According to HSE06, NaCl2 (C2/m, no. 12) (remark: doubtful: it relaxed to a cell whose proportions differ from the given one's by over 8%) has a lowest optical phonon frequency at Γ (imaginary shown as negative) of 31.65 cm⁻¹. According to BEEF-vdW, RbCeS2 (R-3m, no. 166) (remark: without LO-TO splitting) has an ω_max(Γ) of 238 cm⁻¹. According to vdW-DF3-opt2, TaCo2P2 (P-3m1) has an electronic DOS in a window of about ±0.2 eV centered on the Fermi energy of 0.539 states/eV per atom. According to PBEsol, AgIn (I41/amd) has an ab-plane electron-phonon resistivity at 300 K of 9.763 uOhm cm, a ρ_ph(300 K) along c of 10.65 uOhm cm, a dimensionless electron–phonon coupling λ_el-ph of 0.601 and an electron mean free path λ (300 K) of 8.913 nm. Experimentally, LiInS2 (Pna21) has a band gap of 3.56 eV (295 K, optical transmittance). At the WC level, LiInS2 (P3m1, no. 156) shows a calculated minimum direct energy gap of 2.354 eV. In the lab, unstrained PbO2 (P42/mnm) shows a volume of 13.88 Å³/atom (diffraction). According to vdW-DF3-opt1, β-PbO2 (P42/mnm) (+2.4% biaxial strain in the (100) plane) has a volume of 14.5 Å³/atom. According to vdW-DF-cx, Ti2CuAg3 (P-6m2, no. 187) (biaxially strained by -0.75% in the (11-20) plane) has an electronic DOS in a window of about ±0.2 eV centered on the Fermi energy of 0.742 states/eV per atom, an E_strain of 1.098 meV per atom and a mean in-plane normal stress in the tension-positive convention of -1.766 GPa. According to PET-OMAD-S (machine-learned potential), Cs4Bi3SbN4 (Cm, no. 8) has a formation energy of -0.29 eV atom⁻¹.